Computed values

- rhombohedral Sr3Ca3GeS8 (space group R-3m, no. 166): rev-vdW-DF2 computed min. direct gap 0.413 eV
- cubic MgHfIrGa (space group F-43m, no. 216): PBEsol (remark: doubtful) static dielectric constant ε_0 34.1
- 4Ha-TaSe2: rVV10 min. optical phonon freq. at Γ (imag. as negative) 14.13 cm^-1
- triclinic ordered Mg0.5Hg0.5SnAs1.5P0.5 (space group P1, no. 1), +1.5% biaxial strain in the (001) plane: PBEsol0+SOC computed band gap E_g 1.17 eV
- orthorhombic CsAg2I3 (space group Immm, no. 71): MS1 electron band mass 0.28 mₑ
- tetragonal ordered Cd0.8Zn0.2S (space group I-4m2, no. 119): SevenNet-l3i5 (machine-learned potential) min. optical phonon freq. at Γ (imag. as negative) 39.25 cm^-1
- tetragonal AgNi2AlO4 (space group I-42m, no. 121): PBEsol+SOC largest local magnetic moment (spin contribution) 1.494 Bohr magnetons, maximum magnitude of the site-projected orbital moment 0.175 Bohr magnetons
- orthorhombic BaCO3 (space group Ama2, no. 40): r²SCAN atomic volume 16.0 A^3/atom; vs observed: BaCO3 (Pnma): volume 15.19 Å³/atom (diffraction)
- orthorhombic Sn3Si6C (space group Imm2, no. 44), at 2 GPa: vdW-DF2 atomic volume 23.6 A^3/atom
- TiSi3C4 (space group Amm2), +2% biaxial strain in the (001) plane: PET-OMat-S (machine-learned potential) strain energy 8.531 meV per atom, average in-plane stress (tensile positive) 5.952 GPa
- Ga2S2Te (space group I41md), +1.5% uniaxial strain along [100]: PBEsol strain energy 0.927 meV per atom, σ_uniaxial (tensile > 0) 0.784 GPa
- MgGe4O9 (space group C2): HISS electron band mass 0.37 mₑ
- monoclinic NaHF (space group C2/m, no. 12): PBEsol (remark: doubtful) length of lattice vector c 7.218 Å
- ScNiPdIn (space group F-43m): r²SCAN min. optical phonon freq. at Γ (imag. as negative) 103.2 cm^-1
- trigonal Sc3Zn2Ga (space group P-3m1, no. 164), +0.8% biaxial strain in the (0001) plane: HSE06 min. optical phonon freq. at Γ (imag. as negative) 105.9 cm^-1
- orthorhombic PdGa (space group Pnma, no. 62): PET-MAD-S 1.6 (machine-learned potential) min. optical phonon freq. at Γ (imag. as negative) 84.29 cm^-1
- monoclinic ordered Cd0.4Hg0.6S0.2Te0.8 (space group Cm, no. 8): r²SCAN atomic volume 33.3 A^3/atom
- MgSbTe2Br (space group C2/m): TASK electron band mass 0.33 mₑ
- monoclinic Ti5Al2 (space group C2/m, no. 12): SCAN+rVV10 computed band gap E_g 0.00 eV
- rhombohedral Mg6SeTe5 (space group R3, no. 146): r2SCAN+D3(BJ) (remark: doubtful: it includes the strain energy of another functional's geometry) formation enthalpy -1.10 eV/atom
- VNb2 (space group I4/mmm): r²SCAN ρ_0λ within the basal plane 4.248 10⁻¹⁶ Ω m², (ρλ)_c 5.999 10⁻¹⁶ Ω m²
- tetragonal YIr2Ga2 (space group I4/mmm, no. 139): PBEsol theoretical density 11.69 g/cm3, mean distance to the closest neighbouring atom 2.595 Å, a 4.191 Å, length of lattice vector c 9.916 Å, average nearest-neighbor distance at the 16-coordinate Y site 3.225 Å
- hexagonal ScAu4Sn (space group P6/mmm, no. 191): PBEsol min. optical phonon freq. at Γ (imag. as negative) -25.31 cm^-1
- tetragonal ordered HgGe0.5Si0.5As2 (space group I-4, no. 82): rev-vdW-DF2 (remark: without LO-TO splitting) highest-frequency Γ mode without LO–TO splitting 346 cm^-1